Calculated properties

rhombohedral ordered ZnS$_{0.6}$Se$_{0.4}$ (R3m, rhombohedral), +1.5% shear, axes [11-20] and [1-100]
functional: DFT (PBEsol)
hole mass (harmonic mean over directions): 0.353 m_e
energy relative to the unstrained cell: 0.454 meV/atom
shear stress: 0.472 GPa

trigonal ZrHf$_{2}$C$_{3}$ (P-3m1, trigonal)
functional: PET-MAD-S 1.6 (machine-learned potential)
volume: 13 Å³/atom

HfMoNbS6 (P3m1)
functional: PBE+D3(BJ)
calculated band gap: 0.0 eV

monoclinic ordered CdS$_{0.625}$Se$_{0.375}$ (Pm, monoclinic), +0.5% uniaxial strain parallel to [001]
functional: DFT-LDA
longest distance from Se to its first shell of neighbours: 2.614 Å
mean transverse strain: -0.190 %

monoclinic InScSi$_{2}$O$_{7}$ (C2, monoclinic), +2% uniaxial strain parallel to [010]
functional: MACE-MPA-0 (machine-learned potential)
energy relative to the unstrained cell: 2.108 meV/atom
uniaxial stress, positive in tension: 2.805 GPa

cubic ordered In$_{0.75}$Ga$_{0.25}$P (P-43m, cubic)
functional: DFT (PBE)
mean electron mass: 0.05 m_e

AlB4Sb5 (R3m)
functional: PET-MAD-S 1.6 (machine-learned potential)
lowest optical phonon at the zone centre (negative if imaginary): 48.24 cm⁻¹

fluorite-type Sn$_{2}$Pt (Fm-3m, cubic)
functional: DFT (PBEsol)
remark: doubtful
mean Fermi velocity: 8.803 10⁵ m/s

orthorhombic WSnO$_{5}$ (Pmm2, orthorhombic)
functional: CHGNet 0.3.0 (machine-learned potential)
volume: 13 Å³/atom

CuBr-IV
functional: HSE06 hybrid DFT
calculated smallest direct gap: 1.653 eV
expt.: CuBr (F-43m): band gap = 3.08 eV

monoclinic Ni$_{3}$IrGeSi$_{3}$ (Pm, monoclinic)
functional: DFT (PBEsol)
density of states within about 0.2 eV of the Fermi level: 0.271 states/eV per atom

GaTlS$_{2}$, 2D sheet, keeping the TlGaSe$_{2}$ lattice
functional: r2SCAN meta-GGA
remark: doubtful
electron affinity: 4.8 eV

MnFeF4 (Cmmm)
functional: DFT-LDA
net moment: 0.2 μB/atom

cubic CoInO$_{3}$ (Pm-3m, cubic)
functional: revPBE
net moment: 0.2 μB/atom

orthorhombic ordered TiSi$_{0.75}$Ge$_{0.25}$ (Fmmm, orthorhombic)
functional: DFT (PBEsol)
density of states within about 0.2 eV of the Fermi level: 0.582 states/eV per atom

LaCuOS (P4/nmm)
functional: GW (G0W0 from PBE)
calculated smallest direct gap: 2.789 eV
expt.: band gap = 3.1 eV

CuO, 2D sheet, uniaxial strain of +2.4% in the sheet plane, transverse to the shortest primitive vector
functional: DFT-LDA
work function: 5.4 eV

LaNdBr$_{4}$, 2D sheet, +3% equibiaxial in-plane strain
functional: RPBE
work function: 3.9 eV

tetragonal Mg$_{2}$Na$_{2}$CS (P4mm, tetragonal), (001) plane strained biaxially by +0.75%
functional: r2SCAN meta-GGA
mean electron mass: 0.21 m_e

trigonal CaH$_{12}$O$_{6}$Br$_{2}$ (P321, trigonal), +1% uniaxial strain parallel to [0001]
functional: DFT (PBEsol)
mean transverse strain: -0.159 %

rhombohedral AlAgO$_{2}$ (R-3m, rhombohedral)
functional: DFT (PBEsol)
remark: doubtful
hole mass (harmonic mean over directions): 1.265 m_e

monoclinic TiZrSi$_{2}$O$_{8}$ (Pm, monoclinic)
functional: B3LYP
calculated smallest direct gap: 6.361 eV

WMoS4 (P-6m2), +2% uniaxial strain along [1-100], other dimensions held
functional: PBE+D3(BJ)
remark: without LO-TO splitting
top optical phonon: 462 cm-1

hexagonal LaCl$_{3}$, (0001) plane strained biaxially by +2.4%
functional: DFT (PBE)
static permittivity: 10
expt.: unstrained LaCl3 (hexagonal, P63/m): static permittivity = 8.45 (single crystal, in the basal plane, 293 K, IR reststrahlen reflection fit)

In2NAs (P3m1)
functional: SevenNet-l3i5 (machine-learned potential)
energy of formation: 0.1 eV/atom

orthorhombic MoCrC$_{2}$ (Pmm2, orthorhombic)
functional: DFT (PBE)
remark: doubtful: it includes the strain energy of another functional's geometry
energy of formation: -0.1 eV/atom

monoclinic AlGa$_{3}$SbAs$_{3}$ (Pm, monoclinic)
functional: DFT-LDA
remark: doubtful: the gap is so narrow that the bands may be inverted
mean electron mass: 0.03 m_e

hexagonal WN (P6$_{3}$mc, hexagonal), (0001) plane strained biaxially by -3.6%
functional: DFT (PBEsol)
lowest optical phonon at the zone centre (negative if imaginary): 72.83 cm⁻¹

BaTiO3 (Amm2), at 10 GPa
functional: HSE06 hybrid DFT
calculated smallest direct gap: 3.276 eV
expt.: BaTiO3 (P4mm) at ambient pressure: smallest direct gap = 3.05 eV (298 K, optical absorption)

tetragonal CdCa$_{6}$Sr (P4/mmm, tetragonal)
functional: DFT-LDA
volume: 34 Å³/atom

AlGaO3 (R3c)
functional: DFT (PBEsol)
hole mass (harmonic mean over directions): 1.477 m_e

Ni (Fm-3m)
functional: DFT (PBE)
elastic Debye temperature: 490.3 K
expt.: Debye temperature = 450 K (face-centered cubic, calorimetric, low-temperature specific heat)